Computed values

[r2SCAN] CaFe2O4-type CaV2O4: lattice constant a = 9.289 Å, lattice constant b = 2.958 Å, lattice constant c = 10.72 Å, density = 4.642 g/cm³, mean distance to the nearest neighbour = 2.056 Å [measured: a = 9.2, b = 3.01, c = 10.66 Å (diffraction, on the paper's own axes)]
[PBEsol] InAl6Sb7 [R3], on the lattice of InGa6Sb7: hole mass (harmonic mean over directions) = 0.165 m_e
[optB88-vdW] tetragonal In3 Rh1 [#136]: calculated band gap = 0.0 eV
[BEEF-vdW] L12 Fe3Pt [#221], collinear up-up-down state: magnetic moment = 0.7 μB/atom [measured: Fe3Pt (Cu3Au (L1_2) type, ordered, Pm-3m): saturation moment per atom 2.2 μB (extrapolated to 0 K, magnetization)]
[PET-OMat-S (machine-learned potential)] tetragonal Ge1 Sc2 Te1 [#122]: lowest optical phonon at the zone centre (negative if imaginary) = 33.83 cm⁻¹
[MACE-MPA-0 (machine-learned potential)] tetragonal Ag1 Cr1 Nb2 [#123]: lowest optical phonon at the zone centre (negative if imaginary) = 45.67 cm⁻¹
[LDA+U] murdochite-type Mg6MnO8, uniaxial [001] strain of +1%: largest spin moment on one atom = 2.840 μB
[sX-LDA] triclinic copper titanate [#2]: calculated smallest direct gap = 4.809 eV, largest spin moment on one atom = 0.838 μB